We ran optB86b-vdW on a sheet of Si4H (with F for the outermost H) and found that its valence band maximum below the vacuum level is 6.80 eV.
When a sheet of In4Se3S is calculated with r2SCAN meta-GGA (remark: doubtful), the valence band maximum below the vacuum level is 6.34 eV.
We ran r2SCAN meta-GGA on the (11-20) surface of rhombohedral Bi (space group R-3m) (6.9 Å film) and found that its valence band maximum below the vacuum level is 4.61 eV.
When the (100) surface of HfSiO4 (space group P-421m) (6.7 Å film) is calculated with WC, the valence band maximum below the vacuum level is 7.77 eV.
We ran DFT (PBE) on the LiBeAs(1 0 0) surface (space group P4/nmm, tetragonal) (7.5 Å thin film) and found that its valence band maximum below the vacuum level is 4.11 eV.
We ran HSEsol on the (110) surface of HgTe (space group F-43m) (14.0 Å film) and found that its valence band maximum below the vacuum level is 5.30 eV. Experimentally, HgTe (F-43m) has an ionisation energy of 5.5 eV (photoelectric threshold).
We ran HSE06 hybrid DFT on a 2D slab of GeSSe (space group P3m1, trigonal) (number of layers: 1) (remark: doubtful) and found that its valence band maximum below the vacuum level is 6.42 eV.
When the CdHgZnS3(11-20) surface (space group P3m1, trigonal) (4.0 Å thin film) is calculated with DFT (PBE), the valence band maximum below the vacuum level is 5.93 eV.
When a 2D slab of SnGe3S4 is calculated with DFT (PBE) (remark: doubtful), the valence band maximum below the vacuum level is 5.06 eV.
We ran revPBE on the (1 1 0) facet of zinc selenide (ZnSe) (11.8 Å thin film) and found that its valence band maximum below the vacuum level is 5.49 eV. As measured, it has an ionisation energy of 6.82 eV ((110) face).
We ran r²SCAN+D3(BJ) on the (0 1 0) facet of hydrophilite (calcium chloride) (6.5 Å thin film) and found that its valence band maximum below the vacuum level is 8.08 eV.
We ran PBE+D3 on a sheet of Cd2SbPS6 (space group Cm) (2 layers) (remark: doubtful) and found that its valence band maximum below the vacuum level is 6.05 eV.